Calculated properties

crystal  space group  system  method  remark  result  experiment
Pb4FeRuTa2O12  I4/mmm  -3% uniaxial strain along [100]  DFT-PBEsol  -  volume per atom 13 Å³ per atom  -
PbZn$_{3}$Se$_{2}$Te$_{2}$  Pm  -  MACE-MPA-0 (machine-learned potential)  -  lowest zone-center optical phonon frequency (negative if imaginary) 15.32 cm-1  -
Ge2Ga2Te5  P-3m1  +2.4% biaxial strain in the (0001) plane  DFT (LDA)  doubtful  DOS near E$_{F}$ (about ±0.2 eV) 0.385 states/eV per atom; elastic strain energy 7.396 meV/atom  -
intermetallic Ru$_{2}$Co$_{3}$AgAl$_{6}$  P$\bar{3}$m1  -  PET-OMat-S (machine-learned potential)  -  volume per atom 13 Å³ per atom  -
Rb$_{2}$VTe$_{3}$O$_{12}$  R$\bar{3}$m  -  PBE+U  -  formation energy per atom -1.8 eV per atom  -
CoVAsO$_{6}$  Cc  -  DFT-PBEsol  -  volume per atom 13 Å³ per atom  -
hafnium nickel germanide HfNiGe$_{2}$  Pmc2$_{1}$  ε$_{biax}$ = +1.5% in the (001) plane, all other strains zero  DFT (LDA)  -  DOS near E$_{F}$ (about ±0.2 eV) 0.581 states/eV per atom  -
hexagonal close-packed Mg  -  uniaxial strain ε = +2.25% along [11$\bar{2}$0]  EAM (force field)  -  elastic strain energy 1.958 meV/atom; σ (uniaxial, tension positive) 1.178 GPa  -
PbCdSSe  R3m  -1% uniaxial strain along [0001]  revTPSS  -  volume per atom 24 Å³ per atom  -
CsTlAs$_{2}$F$_{12}$  P$\bar{1}$  -  WC  doubtful  reciprocal of the direction-averaged inverse hole effective mass 7.629 m_0  -
Y2GeSiO7  Cm  -1% uniaxial strain along [001]  DFT-PBE  -  elastic strain energy 0.520 meV/atom; σ (uniaxial, tension positive) -1.071 GPa  -
hafnium zirconium titanium nitride HfZrTiN$_{3}$  P3m1  [0001] axis strained by +1%, remaining dimensions unchanged  DFT-PBE  -  DOS near E$_{F}$ (about ±0.2 eV) 0.361 states/eV per atom; elastic strain energy 1.366 meV/atom; σ (uniaxial, tension positive) 4.103 GPa  -
YCuSe2  P21/c  -3% biaxial strain in the (100) plane  DFT-PBEsol  -  longest Se bond length in the first coordination shell 2.489 Å; out-of-plane strain ε$_{⊥}$ for the (100) orientation 3.100 %  -
MoSnS4  -  sheet  DFT (r2SCAN)  -  DOS near E$_{F}$ (about ±0.2 eV) 0.373 states/eV per atom  -
TaWCN  Cm  uniaxial strain ε = +1.5% along [010]  DFT-PBEsol  -  DOS(E$_{F}$) 0.096 states/eV per atom; elastic strain energy 4.256 meV/atom; σ (uniaxial, tension positive) 8.630 GPa  -
cadmium mercury bromide CdHgBr$_{4}$  -  ultrathin sheet  hybrid DFT (HSE06)  -  electron affinity χ 4.7 eV  -
SnGeSi$_{2}$O$_{8}$  Pm  biaxially strained by +2% in the (010) plane  DFT-PBE  -  longest O bond length in the first coordination shell 2.169 Å; out-of-plane strain ε$_{⊥}$ for the (010) orientation -1.153 %  -
B$_{2}$S$_{3}$  R$\bar{3}$c  -  DFT (LDA)  -  theoretical direct band gap 0.927 eV  -
lithium strontium niobium oxide Li$_{2}$SrNb$_{2}$O$_{7}$  I4/mmm  uniaxial strain ε = +0.5% along [001]  DFT-PBE  -  volume per atom 12 Å³ per atom  unstrained Li2SrNb2O7 (I4/mmm): volume = 11.76 Å³/atom (diffraction)
indium aluminum phosphide InAlP$_{2}$  P$\bar{4}$m2  biaxially strained by -1.5% in the (001) plane  PET-OMAD-S (machine-learned potential)  -  volume per atom 22 Å³ per atom  -
gadolinium silver germanide GdAgGe  P$\bar{6}$2m  biaxially strained by +1.6% in the (0001) plane  DFT-PBEsol  -  DOS near E$_{F}$ (about ±0.2 eV) 0.158 states/eV per atom; spin polarization around the Fermi energy -1.64 %; maximum spin magnetic moment on a single atom 6.809 Bohr magnetons; elastic strain energy 4.139 meV/atom; mean biaxial stress (tension positive) 2.011 GPa  -
titanium germanide TiGe  F$\bar{4}$3m  -  GW (G0W0@PBE)  -  theoretical band gap 0.4 eV  -
HfNbSiGeO$_{8}$  Cm  -  MACE-MPA-0 (machine-learned potential)  -  lowest zone-center optical phonon frequency (negative if imaginary) -203.7 cm-1  -
Mn3Ge  P63/mmc  -  DFT-PBEsol  doubtful  DOS near E$_{F}$ (about ±0.2 eV) 1.047 states/eV per atom; spin polarization around the Fermi energy 35.58 %  -